Within PET-OMAD-S (machine-learned potential), B4 MgO is found to have an average volume per atom of 11.9 A^3/atom. In experiments on MgO (Fm-3m), the volume is 9.33 Å³/atom (diffraction).

Au<sub>2</sub>Ag<sub>6</sub>TeSe<sub>3</sub> in #146 was studied in PET-OMat-S (machine-learned potential), where its average volume per atom equals 23.8 A^3/atom.

geikielite (TiMgO<sub>3</sub>) (-1.2% uniaxial deformation along [1-100]) was studied in N12, where its theoretical minimum direct band gap equals 3.453 eV. In experiments on unstrained TiMgO3 (geikielite, R-3), the band gap is 3.7 eV.

W<sub>3</sub>Nb in #123 was studied in r2SCAN meta-GGA, where its average volume per atom equals 16.3 A^3/atom.